Computed values

Formula & Space group & System & observed & Theory & Remark & Formation energy per atom [eV/atom] \\
\hline
monoclinic ordered In0.375Ga0.625As & Cm & - & - & GGA-PBE & - & -0.29 \\
tetragonal Fe4Co3Ni & P4/mmm & - & - & SevenNet-l3i5 (machine-learned potential) & doubtful: it relaxed to a cell whose proportions differ from the given one's by over 8% & -0.09 \\
Si5C2Ge3 & Cm & - & - & MACE-MPA-0 (machine-learned potential) & - & 0.22 \\
tetragonal Cd2MgZnTe4 & I-4 & - & - & revPBE+D3(BJ) & - & -0.41 \\
HfTiO4 & P21 & - & HfTiO4 (orthorhombic alpha-PbO2 type, disordered, Pbcn): formation enthalpy = -2034 kJ/mol (powder, 298 K, oxide-melt solution calorimetry with tabulated oxide enthalpies) & GGA-PBE & doubtful: it includes the strain energy of another functional's geometry & -3.28 \\
CoI2 & P-3m1 & sheet, 1 layer & - & LDA & doubtful: it includes the strain energy of another functional's geometry & -0.27 \\
InGa3Se4 & Cm & sheet, 1 layer & - & rev-vdW-DF2 & - & -0.48 \\
HgZnTe2 & P3m1 & - & - & PET-MAD-S 1.6 (machine-learned potential) & - & -0.38 \\
trigonal ordered HfSe1.5S0.5 & P-3m1 & - & - & GGA-PBE & doubtful: it includes the strain energy of another functional's geometry & -1.38 \\
orthorhombic Al3InPAs3 & Pmm2 & - & - & GGA-PBE & - & -0.44 \\
trigonal Pb3SSeTe & P3m1 & - & - & GGA-PBEsol & doubtful: it includes the strain energy of another functional's geometry & -0.46 \\
orthorhombic Hf2Ta3C5 & Immm & - & - & PET-OMat-S (machine-learned potential) & - & -0.82 \\
Al4As3Sb & Pmm2 & - & - & LDA & doubtful: it includes the strain energy of another functional's geometry & -0.40 \\
tetragonal TiNbO4 & P-421m & - & - & GGA-PBE & - & -2.77 \\
orthorhombic ordered TlSe0.25S0.75 & Fmm2 & - & - & r²SCAN & - & -0.35 \\
monoclinic HfZrNbS6 & Cm & sheet, layer count 1 & - & GGA-PBE & doubtful: it includes the strain energy of another functional's geometry & -1.35 \\
HfZrVSe6 & - & sheet & - & GGA-PBEsol & doubtful: it includes the strain energy of another functional's geometry & -1.04 \\
monoclinic PtMo3Te2Se6 & Pm & - & - & vdW-DF & doubtful: it includes the strain energy of another functional's geometry & -0.28 \\
rhombohedral Fe2S3O12 & - & - & formation enthalpy = -2583 kJ/mol (298.15 K) & GGA-PBEsol & - & -1.39 \\
monoclinic AlGaV2Se8 & C2 & - & - & PET-MAD-S 1.6 (machine-learned potential) & - & -0.64 \\
tetragonal BaCa2PbO & P4/mmm & - & - & PW91 & doubtful: it includes the strain energy of another functional's geometry & -1.44 \\
monoclinic HfZrTiMoSi8 & P2 & - & - & SevenNet-0 (machine-learned potential) & - & -0.56 \\
triclinic Ba4SiGe3O12 & P1 & - & - & vdW-DF-cx & doubtful: it includes the strain energy of another functional's geometry & -2.62 \\
cubic MgCdAl4S8 & F-43m & - & - & r²SCAN & - & -1.27 \\
monoclinic SrHfRu4Si4 & C2/m & - & - & GGA-PBEsol & - & -0.67 \\
trigonal Li2SnN2 & P-3m1 & - & - & PET-OMAD-S (machine-learned potential) & - & -0.38 \\
tetragonal Mn4Fe8Co3Ni & I4mm & - & - & SevenNet-l3i5 (machine-learned potential) & doubtful: it relaxed to a cell whose proportions differ from the given one's by over 8% & -0.04 \\
LiAg2Br3 & Cmmm & - & - & GGA-PBE & doubtful: it includes the strain energy of another functional's geometry & -0.77 \\
tetragonal Ba2HfTaO6 & P4/mmm & - & - & LDA & doubtful: it includes the strain energy of another functional's geometry & -3.49 \\
orthorhombic TaNb2Co8Ni & Pmm2 & - & - & r²SCAN & - & -0.09 \\
CoPtGeSi & Pmn21 & - & - & PW91 & doubtful: it includes the strain energy of another functional's geometry & -0.37 \\
L10 PtZn & - & - & - & LDA & doubtful: it includes the strain energy of another functional's geometry & -0.52 \\